Compound & Space group & System & lab value & Functional & Remark & Result \\
\hline
AlIn2N3 & P63mc & - & - & r²SCAN & - & B0 158 GPa \\
Ba2CaUO6 & P21/c & temperature: 300 & - & Boltzmann equation in the hybrid HSE06 & - & mean phonon thermal conductivity at 300 K from Boltzmann transport with the HSE06 hybrid functional 1.77 W/m·K; lattice thermal conductivity along the least conductive direction at 300 K (BTE, HSE06) 1.63 W/m·K; HSE06 Boltzmann-transport lattice thermal conductivity anisotropy (highest/lowest direction) at 300 K 1.15; HSE06 mean relative line width of the phonon modes at 300 K from the Peierls-Boltzmann equation 4.11 %; HSE06 BTE fraction of phonon thermal conductivity arising from intermode tunneling at 300 K 20.32 % \\
SrGa2S4 & Fddd & - & band gap = 4.4 eV (orthorhombic) & r2SCANh & - & calculated band gap Eg 3.93 eV \\
strontium hexafluorogermanate (SrGeF6) & R-3 & - & - & r2SCAN+rVV10 & - & B0 23 GPa \\
NbO4Ti & Cmmm & - & - & r²SCAN & - & lowest plasma energy ħω_p over all polarisations 2.59 eV; plasma frequency anisotropy ωp,mid/ωp,max along the principal axes 0.84; solar absorptivity of a planar surface 68 %; light transmittance τv of a layer of thickness 10 nm under daylight illumination 96 %; localized surface plasmon resonance quality factor −ε1/ε2 at 633 nm 0.00; reflectance R at λ = 633 nm 5 % \\
In3MgSr & I-4m2 & - & - & r²SCAN & - & theoretical density 5.43 g/cc; energy relative to competing phases -17 meV per atom; E_coh 2.58 eV/atom; DOS(EF) 0.23 per eV per atom \\
TiCrMn & Amm2 & - & - & r2SCAN, with independent particles & - & extinction coefficient κ of the film at a wavelength of 365 nm 3.64; 365 nm refractive index (RI) of the film 3.12 \\
Al2Li3 & R-3m & - & - & r²SCAN & - & calculated band gap Eg 0.00 eV \\
indium pyrosilicate (In2Si2O7) & C2/m & temperature: 300, mass of: O, mass: 4.0 & - & Boltzmann equation in r2SCAN, with O's mass set to 4 & - & share of κ_lat due to interband phonon tunnelling at 300 K (r2SCAN, Boltzmann equation, mass substitution on one element) 1.07 %; relative weight of four-phonon processes in the scattering of heat-conducting phonons at 300 K after changing the mass of one atomic species (r2SCAN Boltzmann transport) 6.6 %; κ-weighted median phonon MFP at 300 K with mass substitution on one element (Boltzmann transport, r2SCAN meta-GGA) 158.6 nm; r2SCAN phonon thermal conductivity in the a direction at 300 K from Boltzmann transport theory with one element's mass artificially altered 14.94 W/m·K; κL along b at 300 K (r2SCAN, phonon BTE, modified mass for one element) 15.11 W/m·K; lattice thermal conductivity along the c axis at 300 K (BTE, r2SCAN, one element's mass modified) 20.72 W/m·K \\
B2V3 & P4/mbm & - & resistivity = 19 μΩ cm & GGA-PBEsol & - & bulk resistivity at room temperature 9.1 μΩ cm \\
FMoNb15O40 & C2 & - & - & Meep, on r2SCAN with the gap of HSE06 & - & efficiency of one zone of a flat lens at a wavelength of 633 nm 42 % \\
CoFeMn6(110) surface & P4/mmm & - & - & r²SCAN & - & surface energy 2.12 J/m2 \\
Cu2Tb7Te2(010) surface & Imm2 & - & - & r²SCAN & - & surface energy 0.86 J/m2 \\
In2O7V2 & Pnma & - & - & r2SCAN+U+rVV10 & - & theoretical density 6.20 g/cc; energy relative to competing phases 41 meV per atom \\
zircon-type cerium(IV) orthosilicate & - & - & volume = 12.49 Å³/atom (diffraction) & r²SCAN & - & average volume per atom 12.7 Å3/atom \\
orthorhombic Ca2Si & Pnma & - & Ca2Si (Pnma): refractive index = 3.53 (film, transmission and reflection spectra) & r2SCAN with independent particles and HSE06's gap, at long wavelengths & - & static birefringence Δn (IPA) 0.106; static refractive index in the independent-particle approximation 3.58 \\
Zr6CoAl2 & P-62m & - & - & r²SCAN & - & average volume per atom 20.2 Å3/atom \\
C4Hf2Ti3 & C2/m & - & - & r2SCAN, for the best-conducting or the mean polarisation & above a zero of ε1 at 1.24 eV that is too damped to count & ħω_p of the lowest plasmon (most conductive polarisation or polarisation average) 21.37 eV \\
MnP-type PdSi & Pnma & - & superconducting temperature = 0.93 K (B31) & isotropic Eliashberg theory in r2SCAN & - & Tc (isotropic Migdal–Eliashberg) 0.1 K \\
LiTiSe2 & P-3m1 & - & - & LDA & - & calculated band gap Eg 0.00 eV \\
C15 CaPt2 & Fd-3m & - & - & r²SCAN & - & calculated band gap Eg 0.00 eV \\
Nb5O9Sr2 & P4/mmm & - & - & r2SCAN+rVV10 & - & theoretical density 6.32 g/cc; energy relative to competing phases 13 meV per atom; E_coh 6.81 eV/atom; DOS(EF) 0.14 per eV per atom \\
Ag2GeTe4Tl2(110) surface & Fmm2 & - & - & r2SCAN+rVV10 & - & surface energy 0.31 J/m2 \\
HfIrTi & Imma & - & - & r²SCAN & - & calculated band gap Eg 0.00 eV \\